Formula; Symmetry; System; Method; Average volume per atom [Å^3/atom]; expt.
Mg2Cd4S4TeSe; Cm; -; DFT (PBEsol); 26.1; -
Heusler TiFe2Al; -; -; PET-OMat-S (machine-learned potential); 12.3; -
Hf4WRu; P4/mmm, no. 123; -; DFT (r2SCAN); 19.0; -
ordered NbMo2.5W2.5; P2/m, no. 10; (1,1) superlattice; DFT (PBEsol); 15.8; -
Ta4AuGa; I422, no. 97; -; MACE-MPA-0 (machine-learned potential); 17.6; -
PdAu; P-3m1, no. 164; (3,3) superlattice; PET-OMat-S (machine-learned potential); 16.7; -
SrO; P63/mmc; -; hybrid DFT (HSE06); 16.9; SrO (Fm-3m): volume = 17.18 Å³/atom (diffraction)
molybdenum phosphide; Pnma, no. 62; -; DFT (r2SCAN); 14.5; MoP (P-6m2): volume = 14.35 Å³/atom (diffraction)
RbF; Cmcm; -; rev-vdW-DF2; 21.1; RbF (Fm-3m): volume = 22.43 Å³/atom (diffraction)
Al2Si2SbP; Pc, no. 7; (2,2) superlattice; DFT (PBEsol); 23.0; -
ZrCuGeP; P4/nmm; -; DFT (PBEsol); 15.3; -
hcp Ag; P63/mmc; -; r2SCAN-L; 17.7; volume = 17.81 Å³/atom (diffraction)
Cs2LaScCd2S6; Amm2, no. 38; (2,2) superlattice; PET-OMat-S (machine-learned potential); 29.9; -
ZrVTe4; P-3m1; 2 + 2 superlattice; r2SCAN+D3(BJ); 27.9; -
Ta5Ru; Cmmm, no. 65; -; DFT (r2SCAN); 17.1; -
α-AgGaO2; R-3m; -; MACE-MPA-0 (machine-learned potential); 12.6; AgGaO2 (Pna21): volume = 13.59 Å³/atom (293 K, diffraction)